Calculated properties

| crystal | symmetry | system | measured | functional | remark | result |
|---|---|---|---|---|---|---|
| ordered Sn0.2Ge0.8 | R3m, rhombohedral | - | - | DFT (PBE) | - | lowest zone-centre optic mode frequency (negative when imaginary) 34.84 cm⁻¹ |
| ordered ZnS0.5Se0.5 | P3m1, trigonal | - | - | DFT (PBEsol) | - | theoretical band gap 1.46 eV |
| lithium strontium tantalum oxide (Li2SrTa2O7) | I4/mmm, tetragonal | +2.4% (001) biaxial strain | - | DFT (LDA) | without LO-TO splitting | maximum zone-center phonon frequency (no LO-TO splitting) 839 cm⁻¹ |
| Mo1 S1 Te1 | P-3m1, trigonal | - | - | hybrid DFT (HSE06) | - | theoretical minimum direct band gap 1.874 eV |
| ordered MgSe0.25Te0.75 | P3m1, trigonal | - | - | DFT (PBEsol) | - | cell volume per atom 31.5 Å³/atom |
| ReO3-type tungstia | - | +1% (110) biaxial strain | unstrained WO3 (P21/c): volume 13.24 Å³/atom (diffraction) | DFT (PBEsol) | - | cell volume per atom 14.0 Å³/atom |
| Co | Fm-3m | no spin | - | DFT (PBE) | - | mean density of states in a window of roughly ±0.4 eV centred on EF 2.131 states/eV per atom |
| In4Ga3As3Sb4 | Cm | at 1.5 GPa | - | DFT (LDA) | - | cell volume per atom 28.0 Å³/atom |
| cadmium indium oxide (Cd2In2O5) | P6_3/mmc, hexagonal | keeping the Zn2In2O5 lattice | - | DFT (LDA) | - | theoretical band gap 0.24 eV |
| B2 AgGd | Pm-3m, cubic | - | - | DFT (LDA) | without LO-TO splitting | maximum zone-center phonon frequency (no LO-TO splitting) 113 cm⁻¹ |
| Cu1 Ge1 In1 S4 | I-4, tetragonal | -1.2% (001) biaxial strain | - | DFT (PBE) | - | theoretical minimum direct band gap 1.074 eV |
| W6ZnSiSe6 | P-6 | at 6 GPa | - | PET-OMAD-S (machine-learned potential) | - | cell volume per atom 16.9 Å³/atom |